Simulation summary

r2SCAN+rVV10 predicts that 3R-WS$_2$ [#160] has an average volume per atom of 18.1 Å³ per atom. Experiment gives it a volume of 17.74 Å³/atom (diffraction).

PBE gives the α-quartz SiO$_2$(0001) surface (film 9.1 angstroms in thickness) an EA of 4.68 eV. Experiment gives SiO2 (amorphous) an electron affinity of 0.9 eV (298 K).